DFT results

Within optB88-vdW, LiCuO₂ (space group C2/m, #12) is found to have a calculated smallest direct gap of 0.950 eV.
wurtzite AlN (space group P6₃mc, #186) (at 4.5 GPa) was studied in mBJ, where its hole mass (harmonic mean over directions) equals 0.754 m_e.
Within DFT (r2SCAN), beta-brass (CuZn) (space group Pm-3m) is found to have a density of 8.599 g/cm³, a mean distance to the nearest neighbour of 2.529 Å, a lattice constant a of 2.920 Å and a mean distance from the Cu site to its 8 nearest neighbours of 2.529 Å. In experiments on CuZn (Pm-3m), the density is 8.32 g/cm³ (zhanghengite, calculated from X-ray cell) and a = 2.945 Å (CsCl type).
211 MAX phase Nb₂AlC was studied in DFT (PBEsol), where its energy of formation equals -0.6 eV/atom.
LiNbO₂ (space group P6₃/mmc, #194) (at 8 GPa) was studied in PET-MAD-S 1.6 (machine-learned potential), where its volume equals 9 Å³/atom. Experimentally, LiNbO2 (P63/mmc) at ambient pressure has a volume of 9.66 Å³/atom (diffraction).
Within DFT (PBEsol), AuAg₂In (space group P3̄m1, #164) is found to have a lowest optical phonon at the zone centre (negative if imaginary) of 48.83 cm⁻¹, a resistivity from phonons at 300 K (in the basal plane) of 5.752 μΩ cm, a resistivity from phonons at 300 K (along c) of 7.030 μΩ cm, an electron-phonon coupling constant λ of 0.336 and an electrons' mean free path at 300 K of 15.92 nm.
Within DFT (PBEsol), Hf₂CN (space group P4/mmm, #123) is found to have an elastic Debye temperature of 566.4 K.
ZnTe (space group F4̄3m, #216) (+3% uniaxial strain along [111]) was studied in PBE+D3, where its calculated band gap equals 1.1 eV. In the lab, unstrained ZnTe (F-43m) shows a band gap of 2.39 eV (2 K).
AuCu3-type YIn₃ (space group Pm3̄m, #221) (-3% biaxial strain in the (001) plane) was studied in DFT (PBEsol), where its volume equals 23 Å³/atom. As measured, unstrained YIn3 (Pm-3m) has a volume of 24.33 Å³/atom (diffraction).
CuAu-ordered GaAlN2 (space group P-4m2) was studied in DFT (PBEsol), where its bulk modulus equals 196 GPa.
TaNbC2 (space group P-6m2) was studied in DFT (PBEsol), where its energy of formation equals -0.2 eV/atom.
HgZnSe2 (space group P3m1) was studied in DFT (PBE), where its lowest optical phonon at the zone centre (negative if imaginary) equals 24.37 cm⁻¹.